* tetragonal KHI2 (I4/mcm), (001)-plane biaxial strain: +3%, cell clamped out of plane: PBEsol+D3(BJ) calculated smallest valence-to-conduction band gap at the same k-point 3.880 eV
* rhombohedral KYSe2 (R3m): SCAN0 calculated smallest valence-to-conduction band gap at the same k-point 4.774 eV
* orthorhombic Pb4CdTe5 (Immm): DFT-PBEsol G_VRH 22.92 GPa, aggregate Young's modulus Y (VRH) 58.96 GPa, isotropic Poisson ratio (VRH) 0.286, longitudinal sound speed in the polycrystalline material 3.063 km s⁻¹, S-wave velocity of the polycrystalline material 1.676 km s⁻¹, elastic-constant Debye temperature TD 175.0 K
* orthorhombic Ca4SeTe3 (Cmmm): DFT (r2SCAN) formation energy from the elements -2.00 eV/atom
* monoclinic WO3 (P2_1/c): DFT-PBEsol (remark: doubtful: this method may have relaxed the cell to another structure than the given one) unit cell dimension c 10.78 Å, conventional-cell β 134.8 °, minimum distance from W to its nearest neighbors 1.788 Å, first-shell W bond distance (max.) 2.072 Å [expt.: a = 7.297, b = 7.528, c = 7.68 Å (monoclinic, powder, P21/n setting, XRD Rietveld refinement, on the paper's own axes)]
* trigonal CsHgInBr6 (P312): PET-OMat-S+D3(BJ) (machine-learned potential) formation energy from the elements -1.18 eV/atom
* monoclinic K2Ag2ThS4 (C2/m): DFT (r2SCAN) cell length a 15.10 Å, cell parameter along the b axis 4.173 Å, unit cell dimension c 7.724 Å, crystal density 4.778 g cm⁻³, mean NN distance 2.751 Å, conventional-cell β 110.9 °
* wurtzite InAs (P6_3mc), under uniaxial strain of +1% in the [11-20] direction: r2SCAN+D3(BJ)-ATM+SOC volume 28.3 Å^3/atom [expt.: unstrained InAs (F-43m): volume = 27.79 Å³/atom (diffraction)]
* L12 Pt3Sn (Pm-3m), biaxial ε∥ = +1%, (001) plane: r2SCAN+SOC volume 16.4 Å^3/atom [expt.: unstrained Pt3Sn (Pm-3m): volume = 16.00 Å³/atom (diffraction)]
* rhombohedral NiO (R-3m), under uniaxial strain of -2.25% in the [11-20] direction: DFT (LDA) maximum phonon frequency at Γ (simulation cell) 436.9 cm^-1, maximum local spin moment 1.192 μ_B, E(ε) − E(0) 2.257 meV per atom, applied uniaxial stress (σ > 0 for tension) -3.722 GPa [expt.: unstrained NiO (rhombohedral, R-3m): ordered moment = 2 μB (for Ni, neutron diffraction)]
* tetragonal Sr2SF2 (I4/mmm): DFT (r2SCAN) average ε∞ 3.405, direction-averaged n(0) 1.845, optical birefringence (extraordinary minus ordinary) -0.113
* monoclinic In4NSb3 (Cm): DFT-PBEsol volume 28.7 Å^3/atom
* rhombohedral Mg3HgSe2Te2 (R3m): PET-OMat-S+D3(BJ) (machine-learned potential) frequency of the lowest Γ-point optical mode (negative values denote imaginary frequencies) 20.19 cm^-1
* rhombohedral Zn2Ga3AlO8 (R-3m), biaxial ε∥ = +3%, (0001) plane: DFT (r2SCAN) average in-plane normal stress (+ tensile, − compressive) 11.31 GPa
* ZrTi3N2S2 (P3m1): DFT (r2SCAN) formation energy from the elements -1.78 eV/atom
* tetragonal NbIn3 (I4/mmm): DFT (r2SCAN) crystal density 8.740 g cm⁻³, mean NN distance 2.956 Å, cell length a 4.181 Å, unit cell dimension c 9.507 Å, ⟨dNN⟩ (Nb site, 12-fold coordination) 3.096 Å
* rhombohedral Ge2InSbSe5 (R3m): rVV10 G_VRH 12.64 GPa, aggregate Young's modulus Y (VRH) 34.00 GPa, c11 70.27 GPa, c12 33.23 GPa, c13 23.04 GPa, c33 42.89 GPa
* monoclinic Fe2CoNi3 (P2/m), lattice parameters set to Fe2CoPt3 values: DFT (LDA) mean density of states in a window of roughly ±0.2 eV centred on EF 1.035 states/eV per atom, spin polarization near the Fermi level -65.33 %, maximum local spin moment 2.866 μ_B
* cubic MnFePtGa (F-43m), lattice parameters set to MnFeNiGa values: DFT-PBEsol mean NN distance 2.453 Å, ⟨dNN⟩ (Pt site, 8-fold coordination) 2.453 Å
* rhombohedral Na2CaGeCl6 (R3), biaxial ε∥ = -2.25%, (0001) plane: DFT-PBEsol E(ε) − E(0) 2.968 meV per atom, average in-plane normal stress (+ tensile, − compressive) -0.837 GPa
* tetragonal Ba5Mg (P4/mmm): DFT (LDA) (remark: doubtful: it includes the strain energy of another functional's geometry) formation energy from the elements 0.05 eV/atom
* HfZrTi2Ni4Ge4 (Pm): HISS K0 167 GPa
* Pb2AlTaO6 (Fm-3m): DFT-PBEsol formation energy from the elements -2.32 eV/atom
* cubic MgCdIn4O8 (F-43m): PBEsol+D3(BJ) me* 0.21 m_e
* trigonal InAu2ZnGa (P3m1): PET-MAD-S 1.6 (machine-learned potential) formation energy from the elements -0.18 eV/atom
* orthorhombic In5As3S3 (Pmm2): DFT (r2SCAN) volume 28.6 Å^3/atom
* Sn2Cd3SSe4 (R3m): DFT-PBEsol calculated band gap 0.00 eV
* rhombohedral Zr2InN (R-3m): MACE-MPA-0 (machine-learned potential) (remark: without LO-TO splitting) highest phonon wavenumber at q = 0 (without LO–TO splitting) 425 cm^-1
* AgGaTe2 (P3m1): revTPSS (remark: doubtful: it includes the strain energy of another functional's geometry) formation energy from the elements 0.11 eV/atom [expt.: AgGaTe2 (I-42d): formation enthalpy = -140.2 kJ/mol]
* tetragonal Ta4Au (I4/m), biaxial ε∥ = +1%, (110) plane: EAM (force field) frequency of the lowest Γ-point optical mode (negative values denote imaginary frequencies) 86.43 cm^-1
* cubic LaYRuPd (F-43m): DFT-PBEsol K0 101 GPa
* tetragonal BeCu2GeTe4 (I-42m), lattice parameters set to BeCu2SiTe4 values: DFT (r2SCAN) mean density of states in a window of roughly ±0.2 eV centred on EF 0.099 states/eV per atom